First-principles data

We ran vdW-DF2 on K2TlBr3 (space group Immm, no. 71) and found that its lowest zone-center optical phonon frequency (negative if imaginary) is 40.14 1/cm.
We ran DFT-PBEsol on Au5Ni4 (space group C2/m, no. 12) ((010)-layered antiferromagnetic order) and found that its crystal density is 15.95 g/cc and its mean distance to the closest neighbouring atom is 2.643 Å.
When Cd4SSe2Te (space group R3m) is calculated with DFT-HSE06, the calculated energy band gap is 0.00 eV.
When Pb2ZnGe2O7 (space group P-42_1m, no. 113) is calculated with TASK, the calculated minimum direct band gap is 3.990 eV.
We ran LAK on PdPtFe6 (space group P-6m2, no. 187) and found that its net magnetic moment μ is 2.33 μB per atom.
We ran PET-OMat-S (machine-learned potential) on Sr12Si3GeO4 (space group Pm) (+1.5% uniaxial strain along [001]) and found that its energy relative to the unstrained structure is 1.172 meV/atom and its stress along the uniaxial loading direction (positive for tension) is 0.907 GPa.
We ran GFN1-xTB (tight binding) on wurtzite InAs (space group P6_3mc, no. 186) (+2% axial strain in the [0001] direction) and found that its cell volume per atom is 28.3 Å³ per atom. Measurements on unstrained InAs (F-43m) find a volume of 27.79 Å³/atom (diffraction).
When WV2C (space group Cmcm) (+3% uniaxial strain along [100]) is calculated with AM05, the average DOS within approximately ±0.2 eV of the Fermi level is 0.489 states/eV per atom.
When Na2SrSe2 (space group P-3m1) (-2% biaxial strain in the (11-20) plane) is calculated with DFT-r2SCAN, the cell volume per atom is 27.0 Å³ per atom.
We ran AM05 on Mn2B (space group Fddd, no. 70) and found that its calculated energy band gap is 0.00 eV. Experiment gives Mn2B (phase not stated) a band gap of 0 eV (a metal, no gap).
When AgMnF3 (space group Pm-3m, no. 221) (in the AgZnF3 lattice) is calculated with r2SCAN+SOC, the net magnetic moment μ is 0.97 μB per atom.
We ran LDA (VWN) on Ni3Sb (space group P6_3/mmc, no. 194) and found that its average DOS within approximately ±0.2 eV of the Fermi level is 0.761 states/eV per atom.